Calculations on trigonal InAu3Sc2(10-10) [P-3m1, trigonal] (thickness t = 4.1 Å) with DFT (r2SCAN) yield an avg. NN distance r_NN of 2.787 Å, a vertical distance between the film's topmost and bottommost nuclei of 2.679 Å and a shortest nearest-neighbor distance of 2.715 Å.

With DFT (r2SCAN), we obtain for orthorhombic Ni2Nb2GeSi(010) [Pmc2_1, orthorhombic] (thickness t = 14.2 Å) a surface energy γ of 2.4 J m⁻².

With DFT (PBEsol), we obtain for a neutral Ni-site vacancy (VNi) in cubic Ni4PtMo [F-43m, cubic] (24 atoms per supercell) an average DOS within approximately ±0.4 eV of the Fermi level of 1.026 states/eV per atom.

Calculations on orthorhombic Bi2SnAu(100) [Pmmn, orthorhombic] (thickness t = 7.8 Å) with PBEsol+D3(BJ) (remark: doubtful) yield an average DOS within approximately ±0.2 eV of the Fermi level of 0.588 states/eV per atom.

Calculations on monoclinic LiNaH6Si4O12 [Cc, monoclinic] with MACE-MPA-0 (machine-learned potential) yield a ΔH_f of -2.2 eV atom⁻¹.

Calculations on trigonal Sn2AgPd2 [P-3m1, trigonal] with PET-OMat-S (machine-learned potential) yield a stiffness matrix element C44 of 27.34 GPa, a ν_VRH of 0.381, an isotropic aggregate V_P of 3.691 km s⁻¹, a polycrystalline transverse sound velocity of 1.620 km s⁻¹ and an elastic Debye temperature θ_D of 199.4 K.

With DFT (r2SCAN), we obtain for a neutral Al-site vacancy (VAl) in tetragonal AlInAg6 [P4/mmm, tetragonal] (32 atoms per supercell) an average DOS within approximately ±0.4 eV of the Fermi level of 0.301 states/eV per atom.

Calculations on a substitutional Zn impurity at the Pd site (ZnPd) (site 4 of 4) in triclinic Pd7Sc3 [P-1, triclinic] (substitution level 1/21) with DFT (r2SCAN) yield an average DOS within approximately ±0.4 eV of the Fermi level of 0.299 states/eV per atom.

With DFT-LDA, we obtain for tetragonal Rh2MnTi3 [P4/mmm, tetragonal] an average DOS within approximately ±0.4 eV of the Fermi level of 0.812 states/eV per atom.

Experiment gives CaGeO3 (Pnma) a volume of 10.32 Å³/atom (diffraction). Calculations on monoclinic CaGeO3 [C2/c, monoclinic] with DFT (r2SCAN) yield an average volume per atom of 13 A^3/atom.

With DFT (r2SCAN), we obtain for orthorhombic LiCN(110) [Pnma, orthorhombic] (thickness t = 10.1 Å) an E_vac − E_VBM of 7.6 eV.

Calculations on orthorhombic Bi2Ti(010) [Fddd, orthorhombic] (thickness t = 5.1 Å) with hybrid DFT (HSE06) yield a theoretical energy gap of 0.0 eV.